Crystal, Symmetry, System, Theory, Average volume per atom [Å3/atom], measured
Y2B3C, Imm2, -, LDA, 10.8, -
Sn2PtS3Se3, P3m1, -, r2SCAN+rVV10, 23.0, -
Cu2W2NbTa3, Pmm2, -, r²SCAN, 15.9, -
AuNiAg4, P4/mmm, -, r²SCAN, 16.1, -
VS2, R3m, -, HSE06+D3(BJ), 16.2, -
NbZrSb, I4/mmm, +1% biaxial strain in the (100) plane, GGA-PBEsol, 20.7, -
Sn2GeSi, P-4m2, at 2 GPa, GGA-PBEsol, 26.9, -
AlCuLaSi2, I4mm, -, HSE, 18.4, -
Ir3Au, R-3m, +2% biaxial strain in the (0001) plane, HSE, 15.2, -
Zn4SSe2Te, I-42m, -1% uniaxial strain along [001], r²SCAN, 23.2, -
InNaCs2I4, P2/m, -, mBEEF, 49.6, -
Cs2CdO2, I4/mmm, -, GGA-PBEsol, 27.7, -
La2Ru2GeSi, P4mm, at 2 GPa, PET-OMAD-S (machine-learned potential), 20.4, -
Hf2TiCN2, I4mm, -, r2SCAN+SOC, 11.3, -
In2O3, R-3, -, MACE-MPA-0+D3(BJ) (machine-learned potential), 13.8, In2O3 (R-3c): volume 12.61 Å³/atom (diffraction)
SnPbS2, R-3m, -, r²SCAN, 25.6, -
Ni4V3Nb, I4mm, -, GGA-PBEsol, 12.3, -
Ag3AlTi4, I4/mmm, -, HSE, 16.7, -
D019 YAl3, P63/mmc, -, MS0, 19.6, -
Ca4As2HI, R-3m, -, r²SCAN, 26.7, -
CuLuOS, P4/nmm, at 5 GPa, WC, 13.7, -
Ag2CaGe2, I4/mmm, -, r²SCAN, 20.4, volume 20.49 Å³/atom (diffraction)
V2Ti, I4/mmm, -, HSE, 14.5, -
Ba, Im-3m, +1.5% biaxial strain in the (001) plane, HSEsol, 63.6, "unstrained Ba (Im-3m): volume 63.44 Å³/atom (300 K, diffraction)"
ZnSr2O3, Immm, -, GGA-PBEsol, 14.7, -
cubic TiS2, Fd-3m, -, LDA, 17.9, TiS2 (C2/m): volume 39.12 Å³/atom (diffraction)
Al2In3As5, R3m, +4.5% uniaxial strain along [0001], vdW-DF3-opt1, 26.9, -
WMoS3Se, P3m1, +1.2% uniaxial strain along [0001], rev-vdW-DF2, 18.8, -
BeCd3Se4, R3m, -, r2SCAN+rVV10, 25.5, -
Al3In3P2Sb4, P3m1, at 6 GPa, optB88-vdW, 27.0, -
YAgOSe, R-3m, -, GGA-PBEsol, 18.1, -
WV, Pm-3m, -, SOGGA11, 15.0, -